Hf11N12 (space group #166) / DFT (r2SCAN) / ρ 12.87 g/cm³ / ΔE vs. competing phases 67 meV/atom / energy of cohesion 7.38 eV per atom / total DOS at the Fermi energy 0.19 per eV per atom
MgGa2TiO6 (space group Pna21) / DFT (r2SCAN) / formation enthalpy -2.7 eV per atom
DyNiPtO4 (space group #2) / r2SCAN+U / ρ 9.87 g/cm³ / ΔE vs. competing phases 189 meV/atom / total DOS at the Fermi energy 0.07 per eV per atom
AlN (space group #216), type: rock salt / derived from the RPA on a second structure type (on r2SCAN's orbitals) / absolute RPA energy difference from the rock-salt structure 125 meV/atom
MnTcO4 (space group I41md) / DFT (r2SCAN) / formation enthalpy -1.8 eV per atom
rhombohedral LiTi2(PO4)3 / hybrid DFT (HSE06) / theoretical E_g (direct) 4.32 eV
BaWF8 (space group P212121) / DFT (r2SCAN) / V/N 15 Å³/atom
Ga2NbO5 (space group P-1) / hybrid DFT (HSE06) / V/N 12 Å³/atom
Cd3In4Se9 (space group #5) / hybrid DFT (HSE06) / theoretical E_g (direct) 1.67 eV
YMo (space group C2/m) / DFT (r2SCAN) (remark: the magnetic order is undecided) / net magnetization 0.1 μ_B/atom
Mg2NiSn (space group F-43m) / DFT (r2SCAN) / formation enthalpy 0.0 eV per atom
BaNi2Al (space group #67), without spin polarization / DFT (r2SCAN) / formation enthalpy -0.3 eV per atom
CoO(OH) (space group #160) / r2SCAN+rVV10 / V/N 8 Å³/atom; vs expt.: CoO(OH) (P63/mmc): volume 7.77 Å³/atom (diffraction)
LaNbSn2 (space group #63) / DFT (r2SCAN) / ρ 7.49 g/cm³ / ΔE vs. competing phases 269 meV/atom / energy of cohesion 4.56 eV per atom / total DOS at the Fermi energy 0.50 per eV per atom
CuSeS3 (space group #4) / r2SCAN+rVV10 / ρ 3.78 g/cm³ / ΔE vs. competing phases 44 meV/atom / energy of cohesion 3.30 eV per atom / total DOS at the Fermi energy 0.25 per eV per atom
BaMgTe2 (space group Pnma) / r2SCAN+rVV10 / modulus of rigidity 19 GPa / modulus of elasticity in tension 47 GPa
AuGaSe2 (space group #5) / AFQMC on cohesion (with the RPA's size correction) / AFQMC cohesive energy 3.29 eV per atom / relative correlation contribution to the cohesive energy 49 %
Mn7As3 (space group #139) / r2SCAN+rVV10 / ρ 6.99 g/cm³ / ΔE vs. competing phases 38 meV/atom / energy of cohesion 3.65 eV per atom / total DOS at the Fermi energy 0.29 per eV per atom
CrRh4 (space group R-3m) / DFT (r2SCAN) / modulus of rigidity 145 GPa / modulus of elasticity in tension 362 GPa
Au2Ga2SiO4 (space group #164) / DFT (r2SCAN) / theoretical bandgap energy 0.0 eV
Ge2N (space group #2) / DFT (r2SCAN) / V/N 17 Å³/atom
MnFe6In3GaTiO18 (space group Pnn2), (100) surface / r2SCAN+U / surface energy σ 1.3 J/m2
BaBeSiO4 (space group #173) / r2SCAN+rVV10 / bulk modulus B_0 114 GPa
Cs2SrSnI6 (space group #14) / r2SCAN+rVV10 / formation enthalpy -1.5 eV per atom
LiV4TlC42S8 (space group #1), (0 0 1) slab / DFT (r2SCAN) / surface energy σ 0.1 J/m2
Cu3CdMnSbO6 (space group #5), start: HSE06 / spin-polarised G0W0 from HSE06 (with r2SCAN+U's spin-orbit coupling added) / fundamental gap from one-shot GW on top of HSE06 including spin–orbit effects 2.38 eV / CBM spin splitting (G0W0+SOC, HSE06 starting point) 0.00 eV / E(lowest empty d) − E_CBM (G₀W₀/HSE06 + SOC) 3.78 eV
MnCoSi2 (space group P21) / DFT (r2SCAN) / formation enthalpy -0.4 eV per atom
IrO2 (space group P42/mnm), plane: (0 0 1), along: 1 0 0 / DFT (r2SCAN) / ideal strength τ_max for (001)[100] shear 38.6 GPa / critical shear strain γ_c at peak stress 35 %
LaFe2Ge2 (space group I4/mmm) / DFT (r2SCAN) / formation enthalpy -0.4 eV per atom
LaBi2ScO6 (space group P21) / r2SCAN+rVV10 / ρ 7.85 g/cm³ / ΔE vs. competing phases 36 meV/atom / energy of cohesion 5.65 eV per atom
CdTi2S4 (space group Fd-3m) / DFT (r2SCAN) / maximum local moment m_max 0.79 Bohr magnetons / μ_0M 0.16 T / magnitude of the spin polarization at the Fermi level 100 % / E(lowest non-FM order) − E(FM) 21 meV per magnetic atom
Zr2Co12P7 (space group #174) / DFT (r2SCAN) / maximum local moment m_max 1.26 Bohr magnetons / μ_0M 0.36 T / magnitude of the spin polarization at the Fermi level 31 % / E(lowest non-FM order) − E(FM) 29 meV per magnetic atom